Computed values

When a (100)-oriented surface of SrTaIr₂Al in I4̄m2 (8.4 Å film) is calculated with PBEsol, the surface energy is 1.65 J/m².
We ran LDA on a neutral Bᵢ center in AgZn₅ in P6̄2m (36-atom cell, Zn-rich) (remark: doubtful: it includes the strain energy of another functional's geometry) and found that its formation energy is 2.52 eV.
When Zr₂RuGe₂ in P4/mbm is calculated with v2-sregTM, the DOS within ~0.4 eV of E_F is 0.434 states/eV per atom.
When a (100)-oriented surface of UCuSb₂ in P4/nmm (4.3 Å film) is calculated with LDA, the total magnetic moment per atom is 0.43 Bohr magnetons per atom.
We ran HSE12 on a (101̄1)-oriented surface of lanthanum yttriate (LaYO₃) in P6/mmm (4.0 Å film) (remark: doubtful: it includes the strain energy of another functional's geometry) and found that its surface energy is 0.67 J/m².
When Sc₂ZrNiCu₂Al₃ in Amm2 is calculated with PBEsol, the formation energy is -0.54 eV per atom.
We ran HSE06 on a (010)-oriented surface of RbAgH₂Br₄ in I222 (12.1 Å film) and found that its electron affinity (EA) is 2.42 eV.
When niobium digermanide (NbGe₂) in P3₂12 is calculated with r²SCAN, the DOS within ~0.4 eV of E_F is 0.333 states/eV per atom.
When a (100)-oriented surface of BaMgBiF in P4/nmm (11.6 Å film) is calculated with r²SCAN, the calculated min. direct gap is 1.048 eV. When bulk BaMgBiF (LaOAgS-type (1111) tetragonal, P4/nmm) is measured, the band gap is 0.9 eV (powder, diffuse reflectance).
When a (112̄0)-oriented surface of In₄P₃As in P3m1 (6.3 Å film) is calculated with r²SCAN, the calculated bandgap energy is 1.50 eV.
When the (11-20) surface of HgZn3STe3 in P3m1 (6.4 Å film) is calculated with HSE12s, the calculated bandgap energy is 2.48 eV.
When N substituting for O (next to 4 La) in La2Ir2O7 in Fd-3m (1 in 28) is calculated with r²SCAN, the DOS within ~0.4 eV of E_F is 0.408 states/eV per atom.
We ran r²SCAN+rVV10 on V substituting for Ti in SnTiO3 in P-1 (1 in 6) and found that its total spin moment per cell is 1 μB and its maximum site-projected spin moment is 0.806 μB.
We ran r²SCAN on Sr₂MgRh₄Ge₃ in P4̄m2 and found that its unit-cell edge length a is 4.244 angstrom and its unit cell dimension c is 10.51 angstrom.
We ran r²SCAN on a (100)-oriented surface of BaMgS₂ in Pmmn (12.5 Å film) and found that its ionization potential is 4.94 eV.
We ran r²SCAN on InGa₅As₃Sb₃ in Pmm2 and found that its unit-cell edge length a is 4.223 angstrom, its cell parameter along the b axis is 4.224 angstrom and its unit cell dimension c is 17.93 angstrom.
We ran r²SCAN on a thin (001)-oriented layer of Zr₃Au₂Zn₄ (about 14 Å thick ({10-11} on the underlying hexagonal axes), with Cu for the outermost Zn) and found that its workfunction is 4.03 eV.
When Ti substituting for V in SrAgVO4 in P21/m (1 in 4) is calculated with HSE06, the calculated widest band gap in the vicinity of the Fermi level is 2.501 eV, the calculated energy gap between occupied and unoccupied states is 1.408 eV, the total spin moment per cell is 1 μB and the maximum site-projected spin moment is 0.397 μB.
When a neutral V_Se center (site 3 of 4) in TiMo₃Se₈ in Pmm2 (48-atom cell, from the pure elements) is calculated with r²SCAN+rVV10, the formation energy is 3.26 eV.
We ran LDA on a neutral B vacancy in AlBNP in R3m (64-atom cell) (remark: doubtful) and found that its total spin moment per cell is 0.032 μB and its maximum site-projected spin moment is 0.003 μB.
When Mg₂ZnCoF₈ in P1̄ is calculated with LDA, the maximum site-projected spin moment is 2.536 μB.
We ran r²SCAN+rVV10 on a (100)-oriented surface of HfZr₂Ga₂ in P4/mbm (10.8 Å film) and found that its workfunction is 3.82 eV.
When TiCo₅Al₄ in P4/mmm is calculated with r²SCAN (remark: doubtful), the lowest zone-centre optic mode frequency (negative when imaginary) is 103.7 cm⁻¹.
When the (11-20) surface of SrCu2Se2 in P-3m1 (4.1 Å film) is calculated with HISS, the electron affinity (EA) is 2.22 eV.